* RbFeO2 (R-3c): r2SCAN+U V/N 17.1 Å³ per atom; vs observed: RbFeO2 (Pbca): volume 16.86 Å³/atom (298 K, diffraction)